DFT results

Zr<sub>2</sub>IrPt<sub>3</sub>Si<sub>4</sub> [P-4m2]; HSE03; calculated energy band gap: 0.0 eV
Co4SiGe [Pmn21]; SevenNet-0 (machine-learned potential); formation energy per atom: -0.3 eV/atom
CuLi<sub>2</sub>InF<sub>6</sub> [R3]; DFT-PBEsol; cell volume per atom: 11 Å³ per atom
C15 ZrFe<sub>2</sub> [Fd-3m]; DFT (r2SCAN); density: 7.561 g/cm³; nearest-neighbor distance averaged over all atoms: 2.651 Å; unit-cell edge length a: 7.091 Å; average of the 6 shortest interatomic distances from the Fe site: 2.507 Å [expt.: density = 7.7 g/cm³, a = 7.087 Å (diffraction)]
4Hb-tantalum disulfide [P6<sub>3</sub>/mmc], uniaxially strained by +1.5% along [1-100]; DFT (LDA); density of electronic states g(E) within roughly 0.4 eV on either side of the Fermi level: 0.535 states/eV per atom
KMn<sub>2</sub>F<sub>7</sub> [Cmmm]; hybrid DFT (HSE06); formation energy per atom: -2.7 eV/atom
GeSn<sub>6</sub>C [Amm2]; PET-MAD-S 1.6 (machine-learned potential); cell volume per atom: 28 Å³ per atom
MnPd4Pt [C2/m], +3% biaxial strain in the (001) plane; hybrid DFT (HSE06); calculated energy band gap: 0.0 eV
Ta<sub>3</sub>Hg [Pm-3n]; hybrid DFT (HSE06); formation energy per atom: 0.2 eV/atom
NbPt<sub>2</sub>Se<sub>4</sub>Te<sub>2</sub> [Cm]; hybrid DFT (HSE06); density of electronic states g(E) within roughly 0.2 eV on either side of the Fermi level: 0.302 states/eV per atom
Be<sub>2</sub>Mg<sub>3</sub>Se<sub>2</sub>Te<sub>3</sub> [R3m], biaxially strained by -2% in the (0001) plane; hybrid DFT (HSE06); calculated energy band gap: 2.1 eV
Nb<sub>2</sub>MnIn [P4/mmm], biaxially strained by -1% in the (001) plane; DFT (r2SCAN); calculated energy band gap: 0.0 eV
Ti<sub>3</sub>STe<sub>5</sub> [P3m1], in the Hf<sub>3</sub>STe<sub>5</sub> lattice; DFT (LDA); density of electronic states g(E) within roughly 0.2 eV on either side of the Fermi level: 0.572 states/eV per atom
NbRhCu<sub>4</sub> [F-43m]; DFT (r2SCAN); cell volume per atom: 13 Å³ per atom
Sr<sub>2</sub>GaSiP [P2<sub>1</sub>/m]; PET-OMat-S (machine-learned potential); G<sub>Hill</sub>: 19.73 GPa; Young's modulus (Voigt–Reuss–Hill average): 50.02 GPa; Poisson's ratio ν<sub>H</sub> in the Hill approximation: 0.267; longitudinal wave velocity of the polycrystalline aggregate: 4.185 km/s; S-wave velocity of the polycrystalline material: 2.358 km/s; θ<sub>D</sub> from elastic constants: 255.8 K
Ba<sub>3</sub>BiAs<sub>4</sub> [Immm], uniaxially strained by +1.5% along [001]; hybrid DFT (HSE06); calculated energy band gap: 0.0 eV
AgNiRhCl<sub>6</sub> [P-31m]; OFR2; net magnetization: 0.2 Bohr magnetons per atom
Eu<sub>2</sub>BiSb<sub>2</sub> [Immm], [010] axis strained by +2%, remaining dimensions unchanged; BEEF-vdW; calculated energy band gap: 0.0 eV
Hf<sub>3</sub>TiBi<sub>2</sub>As<sub>2</sub> [P3m1]; DFT-PBEsol; formation energy per atom: -0.7 eV/atom
manganese gallium selenide [I-4], uniaxially strained by -0.5% along [001]; DFT-PBEsol; net magnetization: 0.7 Bohr magnetons per atom
Cd<sub>5</sub>Se<sub>4</sub>Te [R3m]; DFT (r2SCAN); harmonic average of the effective mass of holes over crystal directions: 0.276 m0
lead iron tantalate [P4/mmm]; TPSS (remark: not the ground state); net magnetization: 0.4 Bohr magnetons per atom
TiCr<sub>5</sub>Ga<sub>2</sub> [P-4m2]; PET-OMat-S (machine-learned potential); formation energy per atom: 0.0 eV/atom
CrTi<sub>3</sub>C<sub>2</sub>N<sub>2</sub> [P-6m2], in the CrMo<sub>3</sub>C<sub>2</sub>N<sub>2</sub> lattice; DFT-PBEsol; reflectance R at λ = 589 nm: 46.78 %; optical constant n at 589 nm: 3.418; 589 nm extinction coefficient: 2.484; optical constant n at 193 nm: 2.330; 193 nm extinction coefficient: 2.069